Calculated properties

Formula, Symmetry, Theory, Atomic volume [Å3/atom], expt.
ordered Hf₀.₅Zr₀.₅AsBr, "Pmm2, no. 25", r2SCAN+rVV10, 26, -
wurtz-kesterite SnZnLi₂S₄, -, r2SCANh, 21, -
LaLuO3, P3m1, DFT (r2SCAN), 15, -
Cd₂Tl₂Te₃, "Cmc2₁, no. 36", r2SCAN+rVV10, 34, -
Mn₃Na₂S₄, "Ibam, no. 72", r2SCAN+rVV10, 21, -
Sn₂Mg₄Cs, "R-3m, no. 166", DFT (r2SCAN), 31, -
Bi₂U₃N₂, "I4/mmm, no. 139", DFT (r2SCAN), 22, -
WGdRa₂O₆, "Cmc2₁, no. 36", r2SCAN+U, 16, -
K3Rh5Te10, Cm, DFT (r2SCAN), 31, -
La3Cd2I, P4/mmm, DFT (PBE), 31, -
ordered SrHf₀.₅Ti₀.₅O₃, "P4cc, no. 103", DFT (r2SCAN), 13, -
USiS, "P4/nmm, no. 129", DFT (r2SCAN), 20, volume 19.59 Å³/atom (diffraction)